Computed values

TaScO4 (#65) / GW (G0W0 from PBE) / theoretical Eg (direct) 4.121 eV
ordered ZnGa0.5Al1.5O4 (#8), uniaxially strained by +3% along [010] / PBEsol / average electron effective mass 0.29 mₑ
VSi (#38), uniaxially strained by +0.5% along [001] / MACE-MPA-0 (machine-learned potential) (remark: doubtful: it relaxed to a cell whose proportions differ from the given one's by over 8%) / energy relative to the unstrained structure 0.076 meV atom⁻¹ / uniaxial stress σ (positive in tension) 0.375 GPa
NbAlPbLaO6 (#216), at p = 5 GPa / PBE / cell volume per atom 12.0 A^3/atom
B1 YSb / PBEsol / bulk modulus B 66 GPa; vs experiment: bulk modulus = 58 GPa (synchrotron powder X-ray diffraction under pressure)
GaPtCu6 (#123) / PET-OMat-S (machine-learned potential) / cell volume per atom 12.7 A^3/atom
Rh5Gd2B4 (#69) / PBE+U / unit-cell edge length a 5.471 angstrom / length of lattice vector b 9.822 angstrom / cell parameter along the c axis 11.33 angstrom
NiO (#166), uniaxially strained by +1% along [11-20] / rigid-ion Morse (force field) / energy relative to the unstrained structure 0.815 meV atom⁻¹ / uniaxial stress σ (positive in tension) 2.819 GPa